compound & space group & system & lab value & functional & remark & result \\
\hline
Al$_4$CuCoO$_8$ & #216 & - & - & DFT (LDA) & - & net magnetic moment μ 0.24 μ_B/atom \\
spinel Mg$_2$SiO$_4$ & - & - & highest zone-centre phonon 837 cm⁻¹ (spinel, powder, micro-Raman) & DFT-PBEsol & without LO-TO splitting & top zone-centre optical mode 810 1/cm \\
RuTa & #123 & +1.5% [001] uniaxial strain & - & SCAN & - & DOS within ~0.2 eV of E$_F$ 0.893 states/eV per atom; ⟨v$_F$⟩ 5.434 10⁵ m/s; strain energy 2.373 meV/atom; uniaxial stress (+ tensile, − compressive) 3.639 GPa \\
cubic TaN & - & - & - & DFT (LDA) & - & DOS within ~0.2 eV of E$_F$ 0.403 states/eV per atom \\
InSnBa$_2$ & #8 & -4.5% [100] uniaxial strain & - & DFT-PBEsol & doubtful: it relaxed to a cell whose proportions differ from the given one's by over 8% & DOS within ~0.2 eV of E$_F$ 0.744 states/eV per atom; ⟨v$_F$⟩ 3.341 10⁵ m/s; strain energy 9.781 meV/atom; uniaxial stress (+ tensile, − compressive) -1.482 GPa \\
TlGeTe3 & P21/m & at 2 GPa & - & OFR2 & - & computed energy band gap 0.00 eV \\
ZrZnInAl & Pmmm & - & - & hybrid DFT (HSE06) & - & enthalpy of formation -0.42 eV per atom \\
ε-In$_2$S$_3$ & - & -0.75% [0001] uniaxial strain & - & GLLB-SC & - & hole effective mass (harmonic mean over directions) 0.779 m_0 \\
SnCaS$_2$ & #129 & relaxed from the Pmn2_1 phase & - & DFT-PBEsol & - & enthalpy of formation -1.31 eV per atom \\
CaSrRb$_2$AsP & #6 & ε = +3% along [100], all other strain components zero & - & DFT-PBEsol & - & hole effective mass (harmonic mean over directions) 1.058 m_0; strain energy 3.201 meV/atom; uniaxial stress (+ tensile, − compressive) 0.995 GPa \\
Zn$_2$CuPdSr$_4$ & #187 & - & - & DFT (r2SCAN) & - & DOS within ~0.4 eV of E$_F$ 0.672 states/eV per atom \\
Nb$_{16}$CrTi & #12 & - & - & rev-vdW-DF2 & - & DOS within ~0.4 eV of E$_F$ 1.409 states/eV per atom \\
Ga2AlPAs2 & P3m1 & at 3 GPa & - & revPBE0 & - & computed minimum vertical band gap 2.822 eV \\
AuAgLa$_6$O$_{12}$ & #12 & under biaxial strain of -3% in the (001) plane & - & DFT (r2SCAN) & - & half-trace of the in-plane stress tensor (compression negative) -8.330 GPa \\
Cu$_2$Ag$_2$Co & #139 & under biaxial strain of -1% in the (001) plane & - & hybrid DFT (HSE06) & - & DOS within ~0.2 eV of E$_F$ 0.225 states/eV per atom; spin polarization P close to the Fermi level -7.24 %; max. atomic spin moment m$_s$ 1.868 μ_B \\
GaCo$_3$Ti$_2$ & #166 & - & - & DFT (r2SCAN) & - & atomic volume 12.6 Å3/atom \\
CoMn$_2$Cr & #225 & - & - & DFT (LDA) & doubtful & DOS within ~0.2 eV of E$_F$ 0.641 states/eV per atom; ⟨v$_F$⟩ 2.748 10⁵ m/s; spin polarization P close to the Fermi level 30.24 %; max. atomic spin moment m$_s$ 1.989 μ_B; MAE (positive for easy axis) 0.000 meV/atom; E$_{MCA}$/V (easy axis positive) 0.000 MJ/m³ \\
FeCo2PdNi4 & P-4m2 & - & - & DFT-PBEsol & - & computed energy band gap 0.00 eV \\
Ti5In4Ga & P4/mmm & - & - & DFT (LDA) & doubtful: it includes the strain energy of another functional's geometry & enthalpy of formation -0.29 eV per atom \\
Al$_3$InS$_4$ & #186 & (0001) biaxial strain, ε$_∥$ = +3%, ε$_⊥$ = 0 & - & HSE06+D3 & - & computed energy band gap 2.13 eV \\
SnAg$_2$Se$_2$Te & #36 & - & - & mBJ & - & computed energy band gap 0.69 eV \\
CuCoAgTi & #47 & fixed TiRhCoCu cell & - & mBEEF & doubtful & DOS within ~0.2 eV of E$_F$ 0.770 states/eV per atom; ⟨v$_F$⟩ 2.740 10⁵ m/s; spin polarization P close to the Fermi level 1.67 %; max. atomic spin moment m$_s$ 1.260 μ_B \\
Ti3Al & P63/mmc & +1% biaxial strain in the (11-20) plane & unstrained Ti3Al (P63/mmc): volume 16.72 Å³/atom (300 K, diffraction) & N12 & - & atomic volume 16.5 Å3/atom \\
Nb$_2$HfSi$_2$C$_5$ & #160 & under biaxial strain of -4.5% in the (0001) plane & - & PET-OMAD-S (machine-learned potential) & - & atomic volume 12.1 Å3/atom \\
Ti3Co2NiSi3 & Cm & -0.75% biaxial strain in the (001) plane & - & DFT (r2SCAN) & - & lattice parameter along the a axis 13.05 Å; unit-cell parameter b 3.783 Å; unit-cell edge length c 5.721 Å; mass density 5.237 g/cm³; mean nearest-neighbour (NN) spacing 2.350 Å; shortest center-to-vertex distance in the Co coordination polyhedron 2.310 Å \\
Al$_3$In$_2$N$_3$P$_2$ & #160 & ε = +3% along [0001], all other strain components zero & - & DFT-PBEsol & - & DOS within ~0.2 eV of E$_F$ 0.147 states/eV per atom; strain energy 10.82 meV/atom; uniaxial stress (+ tensile, − compressive) 6.914 GPa \\
HfAgBaNaS$_4$ & #82 & - & - & DFT-PBEsol & - & enthalpy of formation -1.34 eV per atom \\
Rh$_2$I$_5$Br & #8 & - & - & hybrid DFT (HSE06) & - & computed minimum vertical band gap 2.052 eV; hole effective mass (harmonic mean over directions) 1.147 m_0 \\
Ni2CrAl3O8 & R-3m & - & - & PET-OMat-S (machine-learned potential) & - & c$_{44}$ 49.96 GPa; Poisson's ratio from the Hill-averaged bulk and shear moduli 0.331; speed of sound (longitudinal, polycrystalline) 7.807 km/s; v$_t$ (polycrystal) 3.922 km/s; θ$_D$^el 607.7 K \\
SnNiYLi & #216 & - & - & PBEsol+SOC & - & hole effective mass (harmonic mean over directions) 0.317 m_0 \\
AlIrU & #189 & - & ordered moment 0.93 μB (for U, neutron diffraction) & HSEsol & - & DOS within ~0.2 eV of E$_F$ 0.462 states/eV per atom; spin polarization P close to the Fermi level 8.37 %; max. atomic spin moment m$_s$ 1.913 μ_B \\
BiOBr & - & sheet & - & SCAN & - & E$_{vac}$ − E$_{VBM}$ 7.58 eV \\